First-principles data

[HSE06] W7Co6 (space group R-3m), -1.2% biaxial strain in the (10-10) plane: theoretical band gap = 0.00 eV
[HISS] LiSc2BiO6 (space group R3), -1.5% biaxial strain in the (0001) plane: theoretical band gap = 4.80 eV
[mBJ] barium aluminum zirconium oxide (BaAl2ZrO6) (space group No. 14), biaxial ε_∥ = +1.2%, (001) plane: theoretical band gap = 5.18 eV
[HSE06+D3] C20H16Br2 (space group P-1): theoretical band gap = 4.19 eV
[PBE0] Zr3PtS6Se2 (space group No. 156): theoretical band gap = 1.72 eV
[HSEsol] magnesium lanthanum tantalum oxide (Mg2LaTaO6) (space group No. 146): theoretical band gap = 5.77 eV
[PBEsol] scandium silver oxide (ScAg2O4) (space group No. 88), uniaxial [001] strain of -0.75%: theoretical band gap = 0.00 eV
[SOGGA11] Hf6PtSn (space group P3): theoretical band gap = 0.00 eV
[HSE06] intermetallic Ni3Bi (space group No. 139) (remark: doubtful: it relaxed to a cell whose proportions differ from the given one's by over 8%): theoretical band gap = 0.00 eV
[r²SCAN+D3(BJ)] CO2 (space group No. 166): theoretical band gap = 7.35 eV
[HSE06] intermetallic Sc6Cu4AlIn (space group No. 69): theoretical band gap = 0.00 eV
[HSE06] Ag2SiS3 (space group No. 36): theoretical band gap = 2.49 eV
[MS-B86bl] intermetallic TiRh4Al5 (space group No. 123): theoretical band gap = 0.00 eV
[mBJ] AgCd2AlSe4 (space group Cm): theoretical band gap = 1.24 eV
[r2SCAN] intermetallic CrMnCo4Al2 (space group No. 123): theoretical band gap = 0.00 eV
[r²SCAN+D3(BJ)] C18H10Cl2O2S2 (space group No. 2), external pressure of 2 GPa: theoretical band gap = 1.32 eV; vs measured: C18H10Cl2O2S2 (P-1) at ambient pressure: optical gap = 2.08 eV (295 K, optical spectroscopy)